DFT results

formula & space group & case & theory & remark & volume per atom [Å^3/atom] & lab value \\
\hline
ordered NaBa0.5Sr0.5P & P-4m2 & - & r2SCAN & - & 31 & - \\
La$_3$FeSb & #99 & - & PBEsol & - & 27 & - \\
SnGe$_4$Si & #156 & - & MS2 & - & 24 & - \\
Pb$_3$CaTe$_4$ & #65 & - & PET-MAD-S 1.6 (machine-learned potential) & - & 34 & - \\
dimanganese antimonide & #129 & - & r2SCAN & not the ground state; doubtful & 18 & volume 18.17 Å³/atom (diffraction) \\
RbK2P & Fm-3m & - & MACE-MPA-0 (machine-learned potential) & - & 31 & - \\
silicon monophosphide & #164 & - & r²SCAN+D3(BJ) & - & 20 & SiP (Cmc21): volume 20.64 Å³/atom (293 K, diffraction) \\
Sr$_4$HfPbO$_8$ & #10 & - & r²SCAN+SOC & - & 15 & - \\
SnSi$_3$GeO$_9$ & #5 & - & PBEsol & - & 12 & - \\
HfZr$_4$Zn & #123 & - & PET-MAD-S 1.6 (machine-learned potential) & - & 22 & - \\
TaZr$_2$W$_2$Mo & #38 & - & r²SCAN+SOC & - & 18 & - \\
Co$_3$Si & #221 & biaxial ε$_∥$ = +0.75%, (111) plane & PBEsol & - & 10 & - \\
Y$_2$Cu$_2$Ga & #65 & - & MACE-MPA-0 (machine-learned potential) & - & 20 & - \\
LiAuTe & #216 & - & mBEEF & - & 21 & - \\
HfTi$_2$Al$_4$ & #139 & - & PET-OMAD-S (machine-learned potential) & - & 17 & - \\
aluminium nitride & #225 & biaxial ε$_∥$ = -1.5%, (111) plane & PBEsol & - & 8 & unstrained AlN (P63mc): volume 10.43 Å³/atom (diffraction) \\
ordered Ba$_{0.5}$Sr$_{0.5}$As & #187 & - & PBEsol & - & 33 & - \\
Zr2Ag3 & P4/nmm & - & PET-MAD-S 1.6 (machine-learned potential) & - & 19 & - \\
Zr2O & P-3m1 & - & revTPSS & - & 16 & - \\
AlInBAs3 & Pmn2_1 & - & r2SCAN & - & 21 & - \\
BeZn$_2$S$_3$ & #156 & - & r²SCAN0 & - & 18 & - \\
Cs$_2$NaLuI$_6$ & #225 & - & PBEsol & - & 43 & - \\
Cs$_2$KZrOH$_5$ & #107 & +1% uniaxial strain parallel to [100] & MACE-MPA-0 (machine-learned potential) & - & 21 & - \\
zinc silicon nitride & #160 & under an applied pressure of 3 GPa & r²SCAN+D4 & - & 10 & - \\
MgSn$_2$S$_2$Se & #71 & - & mBEEF & - & 23 & - \\
Hg$_6$BeS$_2$Se$_5$ & #160 & - & MACE-MPA-0+D3(BJ) (machine-learned potential) & - & 27 & - \\
LaGdCo$_6$B$_4$ & #191 & - & HSE06 & doubtful & 11 & - \\
Rh$_3$Sb & #139 & - & r2SCAN & - & 15 & - \\
Li3Ti3Ir3SnSi2 & Imm2 & +1.5% biaxial strain in the (100) plane & PBEsol & - & 14 & - \\
Si4Ge3Sn & Pm & - & LDA & - & 22 & - \\
Mn$_2$OsSi & #47 & - & OFR2 & doubtful & 12 & - \\
SrMgTi$_2$N$_4$ & #99 & - & PBEsol & - & 13 & - \\